Computed values

crystal	space group	functional	remark	result	measured
GeOSe	C2	r2SCAN+rVV10	-	hydrostatic pressure coefficient of the energy gap -156 meV/GPa; calculated hydrostatic deformation potential of the gap (dE_g/dlnV) 2.49 eV; calculated dE_g^dir/d ln V 1.87 eV; bulk modulus 16.0 GPa	-
Ca2YW2O8(AsO4)	I41/a	r²SCAN	-	hydrostatic pressure coefficient of the energy gap 6.3 meV/GPa; calculated hydrostatic deformation potential of the gap (dE_g/dlnV) -0.69 eV; bulk modulus 110 GPa	-
wolframite-type MnReO4	-	r2SCAN+U	-	hydrostatic pressure coefficient of the energy gap -19.0 meV/GPa; calculated hydrostatic deformation potential of the gap (dE_g/dlnV) 2.43 eV; calculated dE_g^dir/d ln V 1.40 eV; slope of ln(magnetic moment) vs. ln(volume) 0.27; bulk modulus 128 GPa	-
beta-Li3PO4	Pmn21	r²SCAN	-	hydrostatic pressure coefficient of the energy gap 84.5 meV/GPa; calculated hydrostatic deformation potential of the gap (dE_g/dlnV) -6.53 eV; calculated dE_g^dir/d ln V -6.66 eV; bulk modulus 77.3 GPa	-
YZr2F11	Ibam	r²SCAN	-	hydrostatic pressure coefficient of the energy gap 36.0 meV/GPa; calculated hydrostatic deformation potential of the gap (dE_g/dlnV) -3.40 eV; bulk modulus 94.3 GPa	-
In2SiTe6	C2/c	r2SCAN+rVV10	-	hydrostatic pressure coefficient of the energy gap -176 meV/GPa; calculated hydrostatic deformation potential of the gap (dE_g/dlnV) 2.00 eV; calculated dE_g^dir/d ln V 0.73 eV; bulk modulus 11.4 GPa	-
Ba2GaMoO6	I4/mmm	r2SCAN+U	-	hydrostatic pressure coefficient of the energy gap -10.7 meV/GPa; calculated hydrostatic deformation potential of the gap (dE_g/dlnV) 1.74 eV; calculated dE_g^dir/d ln V 1.77 eV; slope of ln(magnetic moment) vs. ln(volume) 0.38; bulk modulus 163 GPa	-
FeSeS	P21/c	r²SCAN	-	hydrostatic pressure coefficient of the energy gap 7.5 meV/GPa; calculated hydrostatic deformation potential of the gap (dE_g/dlnV) -1.03 eV; calculated dE_g^dir/d ln V -1.63 eV; bulk modulus 138 GPa	-
AuScAs2O7	C2	r²SCAN	-	hydrostatic pressure coefficient of the energy gap 4.3 meV/GPa; calculated hydrostatic deformation potential of the gap (dE_g/dlnV) -0.39 eV; bulk modulus 90.3 GPa	-
Sr2PdF6	Cmce	r²SCAN	-	hydrostatic pressure coefficient of the energy gap 9.3 meV/GPa; calculated hydrostatic deformation potential of the gap (dE_g/dlnV) -0.67 eV; calculated dE_g^dir/d ln V -0.58 eV; bulk modulus 72.0 GPa	-
SrCuO2(O2)	P-1	r²SCAN	-	hydrostatic pressure coefficient of the energy gap -22.1 meV/GPa; calculated hydrostatic deformation potential of the gap (dE_g/dlnV) 1.29 eV; calculated dE_g^dir/d ln V 0.89 eV; slope of ln(magnetic moment) vs. ln(volume) 2.47; bulk modulus 58.2 GPa	-
double perovskite Ca2ScOsO6	-	r²SCAN	-	hydrostatic pressure coefficient of the energy gap -4.9 meV/GPa; calculated hydrostatic deformation potential of the gap (dE_g/dlnV) 0.84 eV; calculated dE_g^dir/d ln V 0.84 eV; slope of ln(magnetic moment) vs. ln(volume) 0.11; bulk modulus 172 GPa	-
Zn4TeSe3	R3m	r2SCAN+rVV10	-	hydrostatic pressure coefficient of the energy gap 44.1 meV/GPa; calculated hydrostatic deformation potential of the gap (dE_g/dlnV) -2.77 eV; calculated dE_g^dir/d ln V -2.77 eV; bulk modulus 62.9 GPa	-
CsKSnSeS2	C2/m	r2SCAN+rVV10	-	hydrostatic pressure coefficient of the energy gap 62.8 meV/GPa; calculated hydrostatic deformation potential of the gap (dE_g/dlnV) -1.07 eV; calculated dE_g^dir/d ln V -0.16 eV; bulk modulus 17.0 GPa	-
MnCr2Se2S2	F-43m	r²SCAN	-	hydrostatic pressure coefficient of the energy gap 9.9 meV/GPa; calculated hydrostatic deformation potential of the gap (dE_g/dlnV) -0.79 eV; calculated dE_g^dir/d ln V 0.34 eV; slope of ln(magnetic moment) vs. ln(volume) 0.36; bulk modulus 79.2 GPa	-
scheelite-type ErVO4	-	r²SCAN	4f levels left out	hydrostatic pressure coefficient of the energy gap 4.4 meV/GPa; calculated hydrostatic deformation potential of the gap (dE_g/dlnV) -0.72 eV; calculated dE_g^dir/d ln V -0.72 eV; bulk modulus 165 GPa	bulk modulus 146 GPa (single crystal, single-crystal XRD in helium)
NaTi2Cl6	C2/m	r2SCAN+U	-	hydrostatic pressure coefficient of the energy gap 31.2 meV/GPa; calculated hydrostatic deformation potential of the gap (dE_g/dlnV) -0.75 eV; calculated dE_g^dir/d ln V -0.82 eV; slope of ln(magnetic moment) vs. ln(volume) 0.03; bulk modulus 24.0 GPa	-
K3Mo2Br9	P63/m	r2SCAN+U+rVV10	-	hydrostatic pressure coefficient of the energy gap -93.8 meV/GPa; calculated hydrostatic deformation potential of the gap (dE_g/dlnV) 1.38 eV; calculated dE_g^dir/d ln V 1.38 eV; slope of ln(magnetic moment) vs. ln(volume) 0.12; bulk modulus 14.8 GPa	-
ZrW2O8	C2/m	r2SCAN+rVV10	-	hydrostatic pressure coefficient of the energy gap 38.3 meV/GPa; calculated hydrostatic deformation potential of the gap (dE_g/dlnV) -0.84 eV; calculated dE_g^dir/d ln V -1.80 eV; bulk modulus 21.8 GPa	ZrW2O8 (cubic, P213): bulk modulus 72.5 GPa
C6H10CoO6	C2/c	r2SCAN+U+rVV10	-	hydrostatic pressure coefficient of the energy gap -95.8 meV/GPa; calculated hydrostatic deformation potential of the gap (dE_g/dlnV) 3.20 eV; calculated dE_g^dir/d ln V 3.30 eV; slope of ln(magnetic moment) vs. ln(volume) -0.03; bulk modulus 33.4 GPa	-
Ti2GeO6	P42/mnm	r²SCAN	-	hydrostatic pressure coefficient of the energy gap 4.8 meV/GPa; calculated hydrostatic deformation potential of the gap (dE_g/dlnV) -1.13 eV; calculated dE_g^dir/d ln V -1.13 eV; bulk modulus 235 GPa	-
CoRuF6	P1	r2SCAN+U	-	hydrostatic pressure coefficient of the energy gap -12.0 meV/GPa; calculated hydrostatic deformation potential of the gap (dE_g/dlnV) 0.78 eV; calculated dE_g^dir/d ln V 0.71 eV; slope of ln(magnetic moment) vs. ln(volume) 0.10; bulk modulus 65.6 GPa	-
C8H12Br4	P21/c	r2SCAN+rVV10	-	hydrostatic pressure coefficient of the energy gap -48.6 meV/GPa; calculated hydrostatic deformation potential of the gap (dE_g/dlnV) 0.59 eV; calculated dE_g^dir/d ln V 1.55 eV; bulk modulus 12.1 GPa	-
CaAg5F8	I-4	r²SCAN	-	hydrostatic pressure coefficient of the energy gap 7.8 meV/GPa; calculated hydrostatic deformation potential of the gap (dE_g/dlnV) -0.44 eV; slope of ln(magnetic moment) vs. ln(volume) 0.06; bulk modulus 56.8 GPa	-
C6H8AuCl5N4	C2/c	r2SCAN+rVV10	-	hydrostatic pressure coefficient of the energy gap -151 meV/GPa; calculated hydrostatic deformation potential of the gap (dE_g/dlnV) 2.50 eV; calculated dE_g^dir/d ln V 2.47 eV; bulk modulus 16.5 GPa	-
C10H19N2O4P	P21	r2SCAN+rVV10	-	hydrostatic pressure coefficient of the energy gap -69.0 meV/GPa; calculated hydrostatic deformation potential of the gap (dE_g/dlnV) 0.74 eV; calculated dE_g^dir/d ln V 0.78 eV; bulk modulus 10.7 GPa	-
LiSmP4O12	C2/c	r²SCAN	4f levels left out	hydrostatic pressure coefficient of the energy gap 64.9 meV/GPa; calculated hydrostatic deformation potential of the gap (dE_g/dlnV) -3.80 eV; calculated dE_g^dir/d ln V -3.81 eV; bulk modulus 58.6 GPa	-
As2Te2S	P-1	r2SCAN+rVV10	-	hydrostatic pressure coefficient of the energy gap -180 meV/GPa; calculated hydrostatic deformation potential of the gap (dE_g/dlnV) 3.14 eV; calculated dE_g^dir/d ln V 2.74 eV; bulk modulus 17.5 GPa	-
Y4N2S3	Pnnm	r²SCAN	-	hydrostatic pressure coefficient of the energy gap 2.1 meV/GPa; calculated hydrostatic deformation potential of the gap (dE_g/dlnV) -0.13 eV; calculated dE_g^dir/d ln V -0.39 eV; bulk modulus 65.0 GPa	-
La2ZnCrO6	P-1	r2SCAN+U	-	hydrostatic pressure coefficient of the energy gap -0.8 meV/GPa; calculated hydrostatic deformation potential of the gap (dE_g/dlnV) 0.14 eV; calculated dE_g^dir/d ln V 0.00 eV; slope of ln(magnetic moment) vs. ln(volume) 0.31; bulk modulus 169 GPa	-
C6H10N8S2	C2/c	r2SCAN+rVV10	-	hydrostatic pressure coefficient of the energy gap -104 meV/GPa; calculated hydrostatic deformation potential of the gap (dE_g/dlnV) 1.43 eV; calculated dE_g^dir/d ln V 1.62 eV; bulk modulus 13.8 GPa	-
Sr2Cu(SeO3)3	P-1	r²SCAN	-	hydrostatic pressure coefficient of the energy gap 2.9 meV/GPa; calculated hydrostatic deformation potential of the gap (dE_g/dlnV) -0.14 eV; calculated dE_g^dir/d ln V -0.16 eV; slope of ln(magnetic moment) vs. ln(volume) 0.01; bulk modulus 47.7 GPa	-